Simulation summary

orthorhombic SeO2 [#26], +2% biaxial (010) strain at constant perpendicular cell length by DSH -> calculated band gap 6.34 eV
Ruddlesden-Popper TiSr2O4, +0.5% isotropic strain within the (001) plane by mBJ -> harmonic average of the effective mass of holes over crystal directions 1.820 mₑ
NaCaLuH6 [P-6], +1.6% biaxial strain in the (11-20) plane by optB86b-vdW -> average volume per atom 10.9 Å³ per atom
monoclinic SnLi2Te3 [#8], chemically ordered, Cm by SCAN -> calculated band gap 0.28 eV
orthorhombic Al6NbZr [#38], using the ZrNbZn6 cell parameters by r2SCAN -> average distance from each atom to its closest neighbor 2.767 Å, average Al-site bond length (12 nearest neighbors) 2.805 Å
tetragonal PbU [#123] by optB88-vdW -> electronic DOS in a window of about ±0.2 eV centered on the Fermi energy 2.461 states/eV per atom, average Fermi velocity 1.936 10⁵ m/s, spin polarization ratio near the Fermi energy 58.06 %, maximum spin magnetic moment on a single atom 2.767 μB
KBiSe2 [P4/mbm] by MS1 -> electronic DOS in a window of about ±0.2 eV centered on the Fermi energy 0.573 states/eV per atom
hexagonal Mn3Ge, uniaxial strain ε = +0.75% along [0001] by MACE-MPA-0 (machine-learned potential) -> strain energy 0.456 meV per atom, tension-positive uniaxial stress 1.638 GPa
orthorhombic Ga6AsSb5 [#25] by PBEsol -> ΔEf -0.14 eV/atom
orthorhombic RhSrBaH5 [#44], uniaxial strain ε = -1.2% along [100] by EV93 -> calculated band gap 0.74 eV
triclinic Zr7Hf2C6 [#1] by HSE06 (remark: doubtful: it includes the strain energy of another functional's geometry) -> ΔEf -0.88 eV/atom
NiAs-type MgTe, uniaxial strain ε = +1% along [11-20] by HSE06 -> calculated band gap 1.44 eV; vs experimental value: unstrained MgTe (F-43m): band gap 3.6 eV
Bi2SbS4 [Imma] by LDA -> electronic DOS in a window of about ±0.4 eV centered on the Fermi energy 0.336 states/eV per atom
orthorhombic IrAsTe [#29] by r2SCAN -> onset energy of strong light absorption (abs. coeff. 10/μm) 1.918 eV, R at 589 nm 47.81 %, 589 nm refractive index 5.357, 589 nm extinction coefficient 0.800, 193 nm refractive index 1.596, 193 nm extinction coefficient 2.647
triclinic C14H14N4O4 [#2] by r²SCAN+D3(BJ) -> calculated band gap 1.92 eV
monoclinic MnZnSnAgSe4 [#5], FM configuration by r2SCAN -> net spin moment 0.51 μ_B/atom